rhombohedral AcRhH$_6$ (R-3m), biaxial ε$_∥$ = -3%, (0001) plane / r2SCAN / lowest zone-center optical phonon frequency (negative if imaginary): 94.96 cm^-1
lonsdaleite-type tin, biaxial ε$_∥$ = -1.5%, (0001) plane / PBEsol / lowest zone-center optical phonon frequency (negative if imaginary): 25.52 cm^-1
trigonal InAlPAs (P3m1), at 1 GPa / PBEsol / lowest zone-center optical phonon frequency (negative if imaginary): 55.73 cm^-1 / average lattice thermal conductivity at 300 K: 29.51 W/(m·K) / phonon thermal conductivity κ$_{ph}$ in the plane normal to c at 300 K: 30.45 W/(m·K) / phonon thermal conductivity along the c-axis at 300 K: 27.62 W/(m·K) / lattice thermal conductivity (κ$_{xx}$ + κ$_{yy}$ + κ$_{zz}$)/3 at 300 K with one isotope per element: 29.58 W/(m·K)
BaCdO2 (P3121) / PBEsol0 / lowest zone-center optical phonon frequency (negative if imaginary): 24.93 cm^-1
AgCu2SbTe4 (I-42m), +1.5% biaxial strain in the (110) plane / PBEsol / lowest zone-center optical phonon frequency (negative if imaginary): 40.94 cm^-1
SiGe (P3m1) / B3LYP / lowest zone-center optical phonon frequency (negative if imaginary): 64.10 cm^-1
fergusonite lutetium niobate, biaxial ε$_∥$ = +2%, (001) plane / HSE06 / lowest zone-center optical phonon frequency (negative if imaginary): 101.1 cm^-1
Ruddlesden-Popper Sr2TiO4 (I4/mmm) / PET-OMAD-S (machine-learned potential) / lowest zone-center optical phonon frequency (negative if imaginary): 115.1 cm^-1 / average lattice thermal conductivity at 300 K: 5.165 W/(m·K) / phonon thermal conductivity κ$_{ph}$ in the plane normal to c at 300 K: 5.770 W/(m·K) / phonon thermal conductivity along the c-axis at 300 K: 3.953 W/(m·K) / lattice thermal conductivity (κ$_{xx}$ + κ$_{yy}$ + κ$_{zz}$)/3 at 300 K with one isotope per element: 5.180 W/(m·K) [observed: Sr2TiO4 (I4/mmm): thermal conductivity = 2.9 W/(m K) (film, 200 nm, along c, 295 K, time-domain thermoreflectance)]
rhombohedral TiMo$_4$ (R-3m) / HSE06 / lowest zone-center optical phonon frequency (negative if imaginary): 213.2 cm^-1
trigonal ScAgS$_2$ (P3m1) / PBEsol / lowest zone-center optical phonon frequency (negative if imaginary): 59.76 cm^-1 / orientationally averaged electronic relative permittivity ε$_r$,∞: 8.908 / polarization-averaged long-wavelength refractive index: 2.985
Ca4Ir2Pt2C3N (Fmmm), on the lattice of Sr4Ir2Pt2C3N / r2SCAN / lowest zone-center optical phonon frequency (negative if imaginary): 37.77 cm^-1
rhombohedral Hg$_4$Zn$_3$Se$_2$Te$_5$ (R3m), biaxial ε$_∥$ = +1.6%, (11-20) plane / PET-OMAD-S (machine-learned potential) / lowest zone-center optical phonon frequency (negative if imaginary): 14.92 cm^-1
cubic tetracobalt nitride (Co$_4$N) (Pm-3m), +1% uniaxial strain parallel to [111] / PBEsol / lowest zone-center optical phonon frequency (negative if imaginary): 105.3 cm^-1
tetragonal TaVTi$_4$Ga$_2$ (I4/mmm), biaxial ε$_∥$ = +2%, (001) plane / PBEsol / lowest zone-center optical phonon frequency (negative if imaginary): 60.99 cm^-1
Nb4Pd (C2/m) / MACE-MPA-0 (machine-learned potential) / lowest zone-center optical phonon frequency (negative if imaginary): 87.74 cm^-1
monoclinic BiSb$_3$Se$_6$ (Cm) / rVV10 / lowest zone-center optical phonon frequency (negative if imaginary): 41.06 cm^-1